Calculations on tetragonal InPS4 (I-4) (using the r²SCAN-relaxed structure) with G0W0@PBE yield a calculated band gap Eg of 3.69 eV. In the lab, it shows a band gap of 3.44 eV.
With HSE06+D3, we obtain for monoclinic titanium trisulfide (P2_1/m) a calculated band gap Eg of 1.06 eV. When it is measured, the optical gap is 1.0 eV (rounded literature value).
With r²SCAN+D4, we obtain for wolframite indium niobate a calculated band gap Eg of 3.80 eV.
Calculations on rock-salt lanthanum nitride (Fm-3m) with B3LYP yield a calculated band gap Eg of 1.40 eV.
Calculations on triclinic ruthenium tetraphosphide with HSE06 yield a calculated band gap Eg of 1.95 eV. As measured, RuP4 (P-1) has a band gap of 0.64 eV (h, triclinic, powder, 400 to 550 K, thermal gap, twice the resistivity activation energy, resistivity vs temperature).
With PBE+D3, we obtain for trigonal manganese(II) bromide (P-3m1) (remark: D3 may have made this false) a calculated band gap Eg of 1.91 eV. As measured, MnBr2 (P-3m1) has a band gap of 4.4 eV (film, 1 layer, 1.7 K, scanning tunnelling spectroscopy).
With HSE06+D3, we obtain for monoclinic Ta2Ba3Se9 (P2_1/c) a calculated band gap Eg of 1.71 eV. In experiments on Ta2Ba3Se9 (P21/c), the band gap is 1.6 eV (monoclinic Ba3TM2Se9 type, powder, 298 K, UV-vis diffuse reflectance).
Calculations on chalcopyrite ZnGeAs2 (I-42d) (on the r2SCAN structure) with QSGW yield a calculated band gap Eg of 1.29 eV. Experiment gives it a band gap of 1.15 eV (chalcopyrite, at Γ).
Calculations on elpasolite cesium silver bismuth chloride with HSE06, corrected for spin-orbit coupling yield a calculated band gap Eg of 2.48 eV. In the lab, Cs2AgBiCl6 (Fm-3m) shows a band gap of 2.8 eV (indirect).
With BLYP, we obtain for Cr2O3 (R-3c) a calculated band gap Eg of 1.62 eV. Measurements on it find a band gap of 3.3 eV (crystalline).
With r²SCAN0, we obtain for tetragonal InCsCl3 (I4/m) a calculated band gap Eg of 3.81 eV. Experimentally, it has an optical gap of 3.0 eV (charge-ordered distorted double perovskite, 300 K, optical absorbance).
Calculations on orthorhombic Sr2V3O18Se5 (Pnma) with HSE06+D3 yield a calculated band gap Eg of 4.02 eV.